Simulation summary

In2Al2PAs3 (space group #156), -1.2% isotropic strain within the (10-10) plane by GGA-PBEsol -> cell volume per atom 24.3 Å³ per atom
SrTa2S6 (space group #162) by GGA-PBEsol -> cell volume per atom 24.2 Å³ per atom
MnNiO2 (space group #65) by GGA-PBEsol -> cell volume per atom 9.4 Å³ per atom
ScNi4Cd (space group #216) by r²SCAN -> cell volume per atom 13.2 Å³ per atom
Li2PtSn (space group #216) by vdW-DF2 -> cell volume per atom 17.4 Å³ per atom
WSi (space group #198) by GGA-PBEsol -> cell volume per atom 14.2 Å³ per atom
MnFe2Ru (space group #139) by GGA-PBEsol -> cell volume per atom 10.9 Å³ per atom
Sr2Sb2O2S3 (space group #12), -2.4% isotropic strain within the (001) plane by PBEsol+D3 -> cell volume per atom 20.2 Å³ per atom
Ti2NbGe6 (space group #21) by PET-MAD-S 1.6 (machine-learned potential) -> cell volume per atom 15.9 Å³ per atom
MnIrCoGe (space group #216), at 3 gigapascals by r²SCAN -> cell volume per atom 12.8 Å³ per atom
ZrNb3C3 (space group #160), at 4.5 gigapascals by GGA-PBEsol -> cell volume per atom 12.5 Å³ per atom
Cd3ZnSTe3 (space group #160), +1.5% isotropic strain within the (11-20) plane by r²SCAN -> cell volume per atom 31.5 Å³ per atom
Pt2Si (space group I4/mmm) by PET-OMat-S (machine-learned potential) -> cell volume per atom 15.7 Å³ per atom [experiment: volume = 15.49 Å³/atom (diffraction)]
H4SnP2F2 (space group #12), -1% isotropic strain within the (001) plane by DFT-LDA -> cell volume per atom 13.2 Å³ per atom
Pd7Co (space group #225) by MACE-MPA-0 (machine-learned potential) -> cell volume per atom 15.0 Å³ per atom
W4S3Se5 (space group #156), +2.4% isotropic strain within the (0001) plane by r2SCAN+D3(BJ) -> cell volume per atom 20.3 Å³ per atom